SCAN gives RhMnTiSi in F-43m a mean atomic volume of 12.4 Å^3/atom. PBEsol+D3 gives BeZnSe2 in P-4m2 (-2% uniaxial strain along [001]) a calculated minimum direct band gap of 2.350 eV. DFT (PBEsol) predicts that ZrC₂ in P6/mmm (in the unit cell of ZrB₂) has a DOS within ~0.2 eV of EF of 0.315 states/eV per atom and an average electron speed at the Fermi level of 8.202 10⁵ m/s. r2SCAN meta-GGA predicts that AuBa₂As in R-3m (in the unit cell of Ba₂AuP) has a calculated E_gap of 0.70 eV. DFT (PBEsol) gives RbPS₃ in Immm a calculated minimum direct band gap of 1.649 eV. HSE06 hybrid DFT predicts that ZnLiRbF₆ in P312 has a mean atomic volume of 15.9 Å^3/atom. r2SCAN meta-GGA gives SnGe₄SSe₄ in R3m (uniaxial strain ε = -1% along [0001]) a calculated minimum direct band gap of 0.544 eV. AK13 gives Ga₂In₃N₅ in I-4m2 a hole eff. mass (directional harmonic avg.) of 0.252 m_0. r2SCAN meta-GGA predicts that MgBa₂Se₂Cl₂ in I4/mmm (in the unit cell of Ba₂MgS₂Cl₂) has a lowest optical phonon frequency at Γ (imaginary shown as negative) of -49.61 cm^-1, an ε∞ (isotropic average) of 4.101, an isotropically averaged refractive index n(λ → ∞) of 2.025 and a ne − no of -0.094. HSE06 hybrid DFT predicts that Pb4SnTe5 in R-3m has a calculated minimum direct band gap of 0.958 eV. Experiment gives Pb0.8Sn0.2Te (alloy, Fm-3m) a band gap of 0.21 eV (300 K, p-type, electrolyte contact, near-surface region, capacitance-voltage extrapolation). DFT (PBEsol) predicts that Sc2AgGa3 in P3m1 (on the lattice of Sc2CuGa3) has a lowest optical phonon frequency at Γ (imaginary shown as negative) of 116.3 cm^-1. r2SCAN meta-GGA gives Ni₂YGeAs in I4mm a lowest optical phonon frequency at Γ (imaginary shown as negative) of 76.52 cm^-1. HSE06+BSE predicts that Mg₆GeO₈ in Fm-3m has a BSE refractive index at 589 nm of 1.821. PET-OMAD-S (machine-learned potential) gives CrMoW₂ in Fm-3m a mean atomic volume of 14.5 Å^3/atom. WC predicts that La₄PSbBi₂ in P2/m has a DOS within ~0.4 eV of EF of 0.241 states/eV per atom. PET-MAD-S 1.6 (machine-learned potential) predicts that Ac₄Se₃STe₂ in Cm (uniaxial strain ε = +1% along [010]) has a strain energy of 0.596 meV per atom and an axial stress under uniaxial loading (tensile positive) of 0.405 GPa. PET-OMat-S (machine-learned potential) predicts that TiW₃C₂Si₂ in P3m1 has a lowest optical phonon frequency at Γ (imaginary shown as negative) of 71.53 cm^-1. r²SCANh predicts that Ga₂InSb₃ in I-4m2 (at a pressure of 3 GPa) has a calculated minimum direct band gap of 0.908 eV. PET-OMAD-S (machine-learned potential) gives WC-type VN in P-6m2 an elastic modulus C44 of 247.0 GPa, a maximum zone-centre phonon frequency ω_max of the modelled cell of 596.3 cm^-1, a ν_VRH of 0.173, a vL (polycrystal) of 10.04 km/s, a S-wave velocity of the polycrystalline material of 6.312 km/s and an elastic-constant Debye temperature TD of 1021 K. Measurements on VN (Fm-3m) find a Poisson's ratio of 0.256 (film, VRH average of measured elastic constants). Measurements on VN (NaCl type, Fm-3m) find a Debye temperature of 527 K (298 K, diffraction, X-ray Debye-Waller factors). DFT (PBEsol) predicts that Mg3CdSe4 in Cmmm has a mean atomic volume of 20.8 Å^3/atom. r²SCAN+rVV10 predicts that Cr2IrAu5 in I4/mmm has a calculated E_gap of 0.00 eV. DFT (PBEsol) predicts that PbSi₄C₅ in I-4m2 has a lowest optical phonon frequency at Γ (imaginary shown as negative) of 104.3 cm^-1. r2SCAN meta-GGA predicts that CsSnI3 in I4/mcm has a formation energy per atom of -1.21 eV/atom. PET-MAD-S 1.6 (machine-learned potential) predicts that AlIn₄As₄Sb in R3m has a GH of 25.04 GPa, a Hill-averaged Young's modulus of 65.20 GPa, an elastic modulus C11 of 91.71 GPa, an elastic modulus C12 of 37.68 GPa, an elastic modulus C13 of 32.91 GPa and an elastic modulus C33 of 104.0 GPa.